formula	symmetry	system	method	result	experiment
MgPt4Ni2Pd2	Imm2, no. 44	-	TM	density of states within about 0.2 eV of the Fermi level 0.945 states/eV per atom; spin polarisation near the Fermi level -30.84 %; largest spin moment on one atom 0.788 μB	-
TiMo8	I4/mmm, no. 139	-	EAM (force field)	shear modulus (Hill average) 113.2 GPa; Young's modulus (Hill average) 293.4 GPa; elastic constant C11 392.4 GPa; elastic constant C12 161.9 GPa; elastic constant C13 158.8 GPa; elastic constant C33 408.9 GPa	-
CoNi5Ge3	Amm2, no. 38	-	MACE-MPA-0 (machine-learned potential)	energy of formation -0.3 eV/atom	-
KAlTe2	I4/mcm, no. 140	-	r2SCAN	shear modulus (Hill average) 13.93 GPa; Young's modulus (Hill average) 34.27 GPa; energy relative to the C2/c structure -14.40 meV/atom; Poisson's ratio (Hill average) 0.230; longitudinal speed of sound in a polycrystal 3.123 km/s	-
Mg4ZnGa	P4/mmm, no. 123	-	optB88-vdW	density of states within about 0.2 eV of the Fermi level 0.377 states/eV per atom	-
ordered Sc4.5Al1.5N	P-3m1, no. 164	under 16 GPa	r2SCAN	change in volume -12.69 %	-
Mn2PtPdNi4	Pmm2, no. 25	-	optB88-vdW+SOC	net moment 1.2 μB/atom	-
Sc4FeZn3	P4/mmm, no. 123	-	r2SCAN	elastic constant C33 122.6 GPa; elastic constant C44 70.46 GPa; Poisson's ratio (Hill average) 0.257; longitudinal speed of sound in a polycrystal 5.613 km/s; transverse speed of sound in a polycrystal 3.211 km/s; elastic Debye temperature 408.6 K	-
TiNb3S4Se4	P3m1, no. 156	under 1.5 GPa	HSE06+D3(BJ)	calculated band gap 0.0 eV	-
Y4AuAl3	Pmm2, no. 25	-	LAK	density of states within about 0.2 eV of the Fermi level 0.745 states/eV per atom	-
Y4GeBiSe2	Imma, no. 74	(001)-plane biaxial strain: -2%	PBEsol	volume 25 Å³/atom	-
carbon dioxide phase I	-	under 4 GPa	r²SCAN+D4	volume 11 Å³/atom	CO2 (Pa-3) at ambient pressure: volume = 14.82 Å³/atom (150 K, diffraction)
Mn2Ga3	P-3m1	no spin	PBEsol	lattice constant a 4.089 Å; lattice constant c 4.900 Å; density 7.466 g/cm³; mean distance to the nearest neighbour 2.405 Å	-
rocksalt magnesium sulphide	Fm-3m, no. 225	-	AFQMC	cohesive energy 4.021 eV/atom	cohesive energy = 4 eV per atom (from formation heats)
NiAs-type IrSn	P63/mmc	-0.75% biaxial strain in the (11-20) plane	AM05	density of states within about 0.2 eV of the Fermi level 0.406 states/eV per atom; mean Fermi velocity 7.571 10⁵ m/s	-
CoPt2Ni9	P4/mmm, no. 123	under uniaxial strain of +1.6% in the [100] direction	r2SCAN	density of states within about 0.4 eV of the Fermi level 1.103 states/eV per atom; spin polarisation near the Fermi level -71.82 %; largest spin moment on one atom 2.052 μB; energy relative to the unstrained cell 1.575 meV/atom; uniaxial stress, positive in tension 2.838 GPa	-
Fe2Pt3Pd2	C2/m	spins parallel	HSE06	calculated band gap 0.0 eV	-
ordered Nb0.5Ta0.5	Cmmm, no. 65	-	PBEsol	energy of formation 0.0 eV/atom	-
TaMnSe5	P2_1/m, no. 11	non-spin-polarized	vdW-DF-cx	density of states within about 0.4 eV of the Fermi level 0.509 states/eV per atom	-
Sr2AgO2Cl	R-3m	-	DD-r²SCANH	calculated smallest direct gap 5.464 eV; median energy of the optical transitions 10.53 eV	-
C23H12F3NO6S4	P-1, no. 2	-	HSE06+D3(BJ)	mean electron mass 4.87 m_e	-
MgLa2CoAu	P4/mmm, no. 123	-	r2SCAN	volume 26 Å³/atom	-
AgAlP2SeS5	P1, no. 1	-	HSE06+D3	calculated band gap 2.8 eV	-
La2Ni4ZnGa3	P-4m2, no. 115	under uniaxial strain of -2.4% in the [110] direction	r2SCAN	volume 17 Å³/atom	-